First-principles data

Compound  Symmetry  System  Functional  ΔHf [eV atom⁻¹]  experiment
Nb3Se2  P-3m1  -  r2SCAN+D4  -0.45  -
Co2Si-type distrontium germanide  -  -  r2SCANh  -0.65  -
HgWO4  C2/c  -  r2SCAN+rVV10  -1.74  formation enthalpy = -937 kJ/mol (298 K)
K2Hf3Se6  P-31m  -  DFT-r2SCAN  -1.55  -
Pt3Ag2  R-3m, #166  -  DFT-r2SCAN  -0.04  -
2H-niobium(IV) sulfide  P63/mmc, #194  spin polarization neglected  DFT-r2SCAN  -1.20  NbS2 (phase not stated): formation enthalpy = -356 kJ/mol, or -1.23 eV/atom (298.15 K)
SrThP2  P63/mmc, #194  -  DFT-r2SCAN  -1.61  -
Y4Zr3O12  P-1, #2  -  r2SCAN+rVV10  -3.90  -
YZrSn  I4/mmm  -  DFT-PBEsol  -0.66  -
Pb7GaTi8O24  P4mm, #99  -  DFT-r2SCAN  -2.52  -
Pd7InSi2  I4/mmm, #139  -  DFT-r2SCAN  -0.63  -
Sr5Sn2P6  Pbam, #55  -  DFT-r2SCAN  -1.03  -
Th3Ni3Sn4  I-43d, #220  -  DFT-r2SCAN  -0.64  -
CaYO(BO3)  Pnma, #62  -  DFT-r2SCAN  -3.38  -
Hf2GeSb3  P-4m2, #115  -  r2SCAN+rVV10  -0.52  -
Ru4Rh3  P-3m1, #164  -  DFT-r2SCAN  0.00  -
BaAg2Sb2  P4/nmm, #129  -  r2SCAN+rVV10  -0.58  -
Na4CuO3  Cc, #9  -  DFT-HSE06  -1.13  -
Ca2(O2)F2  C2/m  -  r2SCAN+rVV10  -3.26  -
Sr2Ag5Sn3  Ibam  -  DFT-r2SCAN  -0.32  -
cubic magnesium dioxide  -  -  DFT-r2SCAN  -1.89  formation enthalpy = -622 kJ/mol (298 K)
RhSbAs  P21/c  -  r2SCAN+rVV10  -0.57  -
Ho3Te2  Pnma, #62  -  DFT-r2SCAN  -1.22  -
Mo4Al  I4/m, #87  -  DFT-r2SCAN  -0.12  -
RuVTe3  P21/m, #11  -  r2SCAN+rVV10  -0.24  -
VZn2Al  P4/mmm  no spin  DFT-r2SCAN  -0.20  -
α-Ga4GeO8  -  -  r2SCANh  -2.05  -
Bi16MgNi7O48  C2/m, #12  -  r2SCAN+U  -1.12  -
LiIrGa  P63/mmc, #194  -  DFT-r2SCAN  -0.45  -
MgIn3  Pm-3m, #221  -  DFT-r2SCAN  -0.07  -
dicesium telluride  Pnma, #62  -  DFT-r2SCAN  -1.24  formation enthalpy = -363 kJ/mol, or -1.254 eV per atom (at 298.15 K, by solution calorimetry)
ScInO  R-3m, #166  -  DFT-r2SCAN  -2.22  -